In4 Mg1 S8 Zn1 (F4̄3m) by SevenNet-0 (machine-learned potential) => heat of formation -0.70 eV per atom
Bi2Sb2SeTe5 (Cm) by PBE+D3(BJ) => heat of formation -0.20 eV per atom
Ag3 Pt1 (Pm3̄m) by PBE => heat of formation 0.01 eV per atom
ordered InTe₀.₅Se₀.₅ (Cm), 2D sheet, 1 layer by r²SCAN+D3(BJ) => heat of formation -0.49 eV per atom
GeSi3C3Sn (Cm) by r2SCAN (remark: doubtful: it includes the strain energy of another functional's geometry) => heat of formation 0.25 eV per atom
ordered Hf₀.₅Ti₀.₅O₂ (P4/nbm) by MACE-MPA-0 (machine-learned potential) => heat of formation -3.41 eV per atom [experimental value: HfTiO4 (orthorhombic alpha-PbO2 type, disordered, Pbcn): formation enthalpy = -2034 kJ/mol (powder, 298 K, oxide-melt solution calorimetry with tabulated oxide enthalpies)]
Bi3Se4 (R-3m) by r²SCAN+D4 => heat of formation -0.35 eV per atom [experimental value: formation enthalpy = -204.5 kJ/mol (powder, 298 K, EMF of concentration cells)]
As1 In3 N1 P1 (P3m1) by PBEsol => heat of formation 0.03 eV per atom
Cd3 S3 Se1 Zn1 (Amm2) by MACE-MPA-0 (machine-learned potential) => heat of formation -0.67 eV per atom
Ge4 Hf1 Si4 Ti2 Zr1 (C2) by PBE => heat of formation -0.46 eV per atom
4H-BaSrMn₂O₆ by PBE (remark: not the ground state) => heat of formation -2.26 eV per atom
Cd2 Ge1 O8 Sn1 Zn2 (Pmm2) by LDA => heat of formation -1.71 eV per atom
Al1 Cu1 Ru2 (Pmn2₁) by PBEsol => heat of formation -0.08 eV per atom
C1 V2 (P3̄m1) by PBE (remark: doubtful: it includes the strain energy of another functional's geometry) => heat of formation -0.53 eV per atom [experimental value: C1 V2 (phase not stated): formation enthalpy = -147.4 kJ/mol, or -0.5092 eV/atom]
C5 Hf2 Nb1 Ta1 W1 (Cm) by WC (remark: doubtful: it includes the strain energy of another functional's geometry) => heat of formation -0.68 eV per atom
Co1 S1 Sb1 (P2₁3) by PBEsol => heat of formation -0.47 eV per atom
Ge1 Sb2 Te4 (R3m), 2D sheet, 1 layer by LDA (remark: doubtful: it includes the strain energy of another functional's geometry) => heat of formation -0.04 eV per atom
In3 P1 Sb2 (Pmm2) by r2SCAN => heat of formation -0.25 eV per atom
GaAl5SbAs5 (Pm) by PBEsol => heat of formation -0.34 eV per atom
SrCu2Ga (R-3m) by PBEsol => heat of formation -0.25 eV per atom
ordered Ga₀.₅Al₀.₅N (P3m1) by RPBE (remark: doubtful: it includes the strain energy of another functional's geometry) => heat of formation -0.70 eV per atom
orthorhombic YNiO₃ by r²SCAN+rVV10 (remark: doubtful: it includes the strain energy of another functional's geometry) => heat of formation -2.59 eV per atom
As2 Cr1 O6 (P3̄1m) by PW91 (remark: doubtful: it includes the strain energy of another functional's geometry) => heat of formation -1.20 eV per atom
C1 Nb1 Ta1 (P3m1) by PBE (remark: doubtful: it includes the strain energy of another functional's geometry) => heat of formation -0.62 eV per atom
O4 Ti1 W1 (Cmmm) by PBE => heat of formation -2.39 eV per atom
Pd2 Si1 (P6̄2m) by r2SCAN (remark: doubtful: it includes the strain energy of another functional's geometry) => heat of formation -0.68 eV per atom [experimental value: formation enthalpy = -0.8297 eV/atom]
Pt6SeS5Te6 (P31m) by r²SCAN+D3(BJ) => heat of formation -0.39 eV per atom
GaAlP2 (Pmc21) by PBE => heat of formation -0.52 eV per atom
Cd1 O8 W2 Zn1 (P2) by MS2 (remark: doubtful: it includes the strain energy of another functional's geometry) => heat of formation -1.85 eV per atom
Bi2 Br1 Cl4 I1, 2D sheet by PET-MAD-S 1.6+D3(BJ) (machine-learned potential) => heat of formation -1.05 eV per atom
Ge2 Ni3 Pt1 Si2 (Pm) by PBE => heat of formation -0.44 eV per atom
C2 Si1 Ta1 (P6₃mc) by PET-OMat-S (machine-learned potential) => heat of formation 0.08 eV per atom